Simulation summary

Crystal  Symmetry  Case  Method  Calculated bandgap [eV]  lab value
ordered Si0.875Ge0.125  P-43m  -  DFT (PBEsol)  0.28  -
MgO2Pb  P4/nmm  -  PBEsol+D3(BJ)  1.74  -
InS  -  2D sheet  DFT (PBEsol)  1.94  -
ordered Hf0.75Ti0.25S2  -  2D sheet  DFT (LDA)  0.69  -
α-GeTe  R3m  (11-20) surface, 16.9 Å film  DFT (LDA)  0.63  bulk GeTe (R3m): optical gap = 0.5 eV
monoclinic HfO2  P21/c  (010) surface, 7.8 Å film  SCAN  2.29  bulk HfO2 (monoclinic, P21/c): band gap = 5.7 eV
cotunnite-type O2Zr  Pnma  -  PBE0@PBE  5.43  O2Zr (phase not stated): band gap = 5.8 eV (indirect)
AgCuLa2Si2  P-6m2  -  PBE+D3  0.00  -
BiS3Sb  R3m  -  GLLB-SC  0.98  -
Ag  -  (111)-oriented film, ~9 Å thick  DFT (PBEsol)  0.00  -
Al12W  Im-3  (001) facet, 7.5 Å slab  DFT (PBE)  0.00  -
Na3In  I4/mmm  -  DFT (PBEsol)  0.00  -
ordered Hf0.5Zr0.5O2  Pmmn  (100) facet, 5.4 Å slab  HSE06@PBE  4.32  -
orthorhombic GeN2Zn  -  (100) facet, 13.6 Å slab  revPBE+D3(BJ)  1.09  bulk GeN2Zn (Pna21): band gap = 3.2 eV (powder, diffuse reflectance at room temperature)
Si4H  -  sheet, with Cl for the outermost H  HSE06@PBE  1.53  -
Co16MoNbTi6  I-42m  -  DFT (PBEsol)  0.00  -
Co2Si2Zr  I4/mmm  (100) facet, 7.4 Å slab  DFT (PBE)  0.00  -
Pb2SSe  R-3m  -  DFT (LDA)  0.29  PbS0.5Se0.5 (alloy, Fm-3m): band gap = 0.33 eV (300 K)
AgAu2Pd2Pt  Amm2  -  TPSS  0.00  -
PbSSeSn  R3m  (11-20) facet, 8.4 Å slab  hybrid DFT (HSE06)  1.44  -
zinc-blende AlAs  F-43m  -  GW (G₀W₀@PBEsol)  1.92  band gap = 2.17 eV (298 K)
Al7Ga2P3As6  Cm  -  DFT (PBE)  1.47  -
karrooite (MgO5Ti2)  Cmcm  -  TPSS  2.90  band gap = 3.6 eV (298 K)
MgCdTe2  P3m1  (11-20) surface, 6.9 Å film  HSE06@PBE  2.86  -
AlAs2In2P  Cm  (010) facet, 6.2 Å slab  HSE06@PBE  1.07  -
3R-MoTe2  R3m  2D sheet, 3L  DFT (PBE)  0.86  MoTe2 (P63/mmc): optical gap = 1.07 eV (film, 2 layers, room-temperature photoluminescence)
Hf3ZrSi4Se2S2  I4mm  -  hybrid DFT (HSE06)  0.00  -
body-centered cubic Ta  -  (110) facet, 13.9 Å slab  rSCAN  0.00  bulk Ta (Im-3m): band gap = 0 eV (a metal, no gap)
alpha-PbF2  Pnma  -  DFT (PBEsol)  4.21  PbF2 (phase not stated): band gap = 5.8 eV (300 K)
beta-GaS  P63/mmc  sheet, 1 layer  DFT (r2SCAN)  2.87  GaS (2H hexagonal, P63/mmc): band gap = 2.7 eV (few layers, 5 layers, spectroscopic imaging ellipsometry)
AgAl5  C2/m  (100) facet, 7.0 Å slab  DFT (PBEsol)  0.00  -
Pt2Si  P-62m  -  rSCAN  0.00  -